{"formula": "GaCl3 (gallium trichloride)", "sg": "R-3", "case": "at 3 GPa", "xc": "HSE06+D3(BJ)", "calculated Eg (direct) [eV]": 5.447}
{"formula": "NaBC", "sg": "P63/mmc", "xc": "DFT (LDA)", "calculated Eg (direct) [eV]": 0.747}
{"formula": "TeO3", "sg": "R-3c", "case": "at 4 GPa", "xc": "DFT-HSE06", "calculated Eg (direct) [eV]": 3.177}
{"formula": "WO3", "sg": "P21/c", "case": "+2.4% shear strain between [001] and [010]", "experimental value": "unstrained WO3 (monoclinic, P21/c): band gap 2.8 eV", "xc": "DFT-HSE06", "calculated Eg (direct) [eV]": 3.049}
{"formula": "orthorhombic tridymite (silica)", "sg": "C2221", "case": "+1% biaxial strain in the (001) plane", "experimental value": "unstrained SiO2 (P42/mnm): optical gap 8.75 eV (single crystal, 290 K, optical absorption threshold)", "xc": "DFT-PBEsol", "calculated Eg (direct) [eV]": 5.587}
{"formula": "Sr2HgO2Cl2", "sg": "C2/m", "xc": "DFT (LDA)", "calculated Eg (direct) [eV]": 3.656}
{"formula": "ordered AgInSe0.5S0.5Te", "sg": "P1", "xc": "DD-r2SCANH", "calculated Eg (direct) [eV]": 1.218}
{"formula": "NaAg3HfSe4", "sg": "P-43m", "xc": "GW (G₀W₀@HSE06)", "calculated Eg (direct) [eV]": 2.926}